r²SCAN gives copper monoselenide (space group P-3m1, No. 164) an average volume per atom of 20 Å^3/atom. In experiments on CuSe (P63/mmc), the volume is 19.31 Å³/atom (diffraction).
r2SCAN+rVV10 predicts that TiBrCl (space group P-3m1, No. 164) has a magnetization M of 0.0 Bohr magnetons per atom.
r²SCAN gives YZnAs2 (space group P4/nmm, No. 129) a density of 6.30 g cm⁻³, an E_coh per atom of 3.63 eV/atom and a density of states at the Fermi level of 0.452 per eV per atom.
r²SCAN gives CoNiP (space group F-43m) a density of 7.18 g cm⁻³, an energy relative to competing phases of -16 meV atom⁻¹, an E_coh per atom of 4.76 eV/atom and a density of states at the Fermi level of 0.41 per eV per atom.